Simulation summary

r2SCAN+rVV10 predicts that RbBiTe2 (R-3m) has a calculated bandgap of 1.38 eV.

HSE06 predicts that strontium tungsten oxide (Sr3WO6) (R-3) has a calculated bandgap of 4.62 eV.

r2SCANh predicts that natisite-type Li2VSiO5 has a calculated bandgap of 3.15 eV.

HSE06 predicts that PbHfO3 (Pbam) has a calculated bandgap of 3.91 eV. As measured, it has a band gap of 3.4 eV (perovskite, optical measurement).

r2SCANh predicts that copper mercury gallium sulfide (CuHg2GaS4) (Pmn21) has a calculated bandgap of 0.93 eV.

r2SCAN+rVV10 predicts that Tl2SnAs2O6 (R-3m) has a calculated bandgap of 2.78 eV.

r2SCANh predicts that Li4Ni2Fe5O12 (P21) has a calculated bandgap of 2.16 eV.

r2SCAN+rVV10 gives Ruddlesden-Popper Sr2TiO4 a calculated bandgap of 2.44 eV. In experiments on Sr2TiO4 (I4/mmm), the band gap is 3.25 eV (powder, photoelectrochemical photocurrent spectrum).

HSE06 predicts that Bi2(SeO3)3 (P21/c) has a calculated bandgap of 4.79 eV.

PBEsol predicts that ZrGeSb (P4/nmm) has a calculated bandgap of 0.00 eV.

r2SCANh predicts that thallium lead telluride (Tl4PbTe3) (I4/mcm) has a calculated bandgap of 0.75 eV. In the lab, it shows a band gap of 0.19 eV (tetragonal, single crystal, ellipsometry / UV-vis diffuse reflectance).

HSE06 gives SrCdSbH (P3m1) a calculated bandgap of 1.75 eV.